CoNiGeSi in Pmmm, orthorhombic; PBEsol; V/N 11.5 Å³/atom
RhCo in R-3m, rhombohedral; PBEsol; V/N 12.2 Å³/atom
ScNbS4 in P2/m, +2.25% biaxial strain in the (100) plane; PBE+D3(BJ); V/N 20.5 Å³/atom
SrI2 in Fm-3m; PBEsol; V/N 41.2 Å³/atom [measured: SrI2 (Pbca): volume 41.18 Å³/atom (diffraction)]
Au3CuSn4 in P2/m, +3% uniaxial strain along [001]; r2SCAN; V/N 22.0 Å³/atom
InBi in F-43m; LDA; V/N 37.2 Å³/atom [measured: InBi (P4/nmm): volume 29.88 Å³/atom (diffraction)]
TiNbO4 in Cmmm, orthorhombic; PBEsol; V/N 11.0 Å³/atom
TiTaO4 in P-4m2, tetragonal; MACE-MPA-0 (machine-learned potential); V/N 10.5 Å³/atom
Ta4VCN4 in Cm, monoclinic, ε_[001] = -1.5%, uniaxial; PBE; V/N 10.6 Å³/atom
Te3MoO12 in P4/m; r2SCAN; V/N 12.8 Å³/atom
MnCoPtNi5 in Pmmm; PBE; V/N 11.9 Å³/atom
W3MoO12 in P4mm, at 12 GPa; LDA; V/N 12.9 Å³/atom
BaPbCu2O4 in Amm2; MACE-MPA-0 (machine-learned potential); V/N 16.2 Å³/atom
inverse perovskite Ba3PbO in Pm-3m; PBEsol; V/N 32.0 Å³/atom [measured: volume 32.54 Å³/atom (diffraction)]
Pb2NbSnO6 in Fm-3m, cubic; PBE; V/N 14.1 Å³/atom
MnCoNi2 in Pmmm; PET-OMat-S (machine-learned potential); V/N 11.4 Å³/atom
HfOs in Pm-3m, cubic; PBE; V/N 17.4 Å³/atom [measured: volume 16.99 Å³/atom (diffraction)]
CSi2 in P3m1, trigonal; GFN1-xTB (tight binding) (remark: doubtful: it relaxed to a cell whose proportions differ from the given one's by over 8%); V/N 14.4 Å³/atom
ordered Ga0.5Al0.5P in P3m1, trigonal, ε_[11-20] = +1.5%, uniaxial; GFN1-xTB (tight binding); V/N 22.1 Å³/atom
RbFeSe2O8 in P321, trigonal; PBE+U; V/N 17.5 Å³/atom
TiNbSi2 in P4/mmm, tetragonal; PBE; V/N 16.8 Å³/atom
ordered Sb2Se0.5Te2.5 in C2/m, monoclinic; LDA; V/N 30.0 Å³/atom
ZrTi3O8 in Pm; PET-OMat-S (machine-learned potential); V/N 18.1 Å³/atom
rhombohedral indium monoselenide; PET-OMat-S+D3(BJ) (machine-learned potential); V/N 29.3 Å³/atom
Mg2Cd in Cmcm, orthorhombic, ε_[010] = +2.4%, uniaxial; MACE-MPA-0 (machine-learned potential); V/N 22.2 Å³/atom
ZrCo6Ge3Si3 in P-6m2, hexagonal, ε_[1-100] = +0.8%, uniaxial; LDA; V/N 12.0 Å³/atom
hexagonal-diamond Ge in P63/mmc, +2% uniaxial strain along [11-20]; RPBE; V/N 24.9 Å³/atom [measured: unstrained Ge (Fd-3m): volume 22.63 Å³/atom (298 K, diffraction)]
BaAl2ZrO6 in R32, at 2 GPa; rigid-ion Morse (force field); V/N 10.8 Å³/atom
Sr2CuO2Br2 in I4/mmm, tetragonal, (100) biaxial strain, ε = +2.4%; PBE+D4; V/N 20.4 Å³/atom [measured: unstrained Sr2CuO2Br2 (I4/mmm): volume 19.50 Å³/atom (diffraction)]
In3AlAs4 in Cm, -0.5% biaxial strain in the (001) plane; PBEsol; V/N 26.5 Å³/atom
w-indium nitride, (0001) biaxial strain, ε = +1%; GFN1-xTB (tight binding); V/N 17.6 Å³/atom [measured: unstrained InN (P63mc): volume 15.39 Å³/atom (diffraction)]
SnO in Cmc21, at 2 GPa; PET-OMat-S+D3(BJ) (machine-learned potential); V/N 16.1 Å³/atom [measured: SnO (Cmc21) at ambient pressure: volume 19.88 Å³/atom (diffraction)]